DFT (PBE) run on ordered GaAs0.2Sb0.8 [Imm2, orthorhombic], under uniaxial strain of +1.5% in the [100] direction finished: volume per atom = 28.9 Å3/atom
DFT (PBEsol) run on HfTaC (hafnium tantalum carbide) [R3m, rhombohedral] finished: theoretical density = 13.98 g/cm³, ⟨dNN⟩ = 2.192 Å, lattice parameter a = 3.175 Å, length of lattice vector c = 15.16 Å, avg. NN distance at the Hf site (3 neighbors) = 2.245 Å
DFT (PBE) run on cubic BaZrO3, biaxially strained by +0.8% in the (110) plane finished: volume per atom = 15.3 Å3/atom [experimental value: unstrained BaZrO3 (Pm-3m): volume 14.73 Å³/atom (diffraction)]
DFT (PBEsol) run on Ag5CuSb2 (silver copper antimonide) [Pm, monoclinic] finished: volume per atom = 18.0 Å3/atom